DFT results

ordered Cd₀.₅Zn₀.₅S₀.₇₅Se₀.₂₅ in P3m1, trigonal, (0001) biaxial strain, ε = -3% / Stillinger-Weber (force field) / volume 22 Å³ per atom
Ni4SiGe3 in Pm, +1% biaxial strain in the (001) plane / DFT (PBE) / volume 13 Å³ per atom
ZrNb5CN5 in P4mm, +1.6% uniaxial strain along [001] / DFT (PBE) / density of states within about 0.4 eV of the Fermi level 0.436 states/eV per atom
Co5Pd2 in C2/m / MACE-MPA-0 (machine-learned potential) / volume 12 Å³ per atom
TiS in P63/mmc, +1.5% biaxial strain in the (0001) plane / PET-OMAD-S (machine-learned potential) (remark: without LO-TO splitting) / top optical phonon 346 cm⁻¹
GaB3As4 in Pmm2 / GFN1-xTB (tight binding) / volume 15 Å³ per atom
HfZrGeO6 in P3m1 / DFT (PBE) / hole mass (harmonic mean over directions) 0.995 m_e
Cl2 Sr1 in Pnnm, orthorhombic / DFT (PBEsol) / volume 33 Å³ per atom [measured: Cl2 Sr1 (Fm-3m): volume = 28.23 Å³/atom (diffraction)]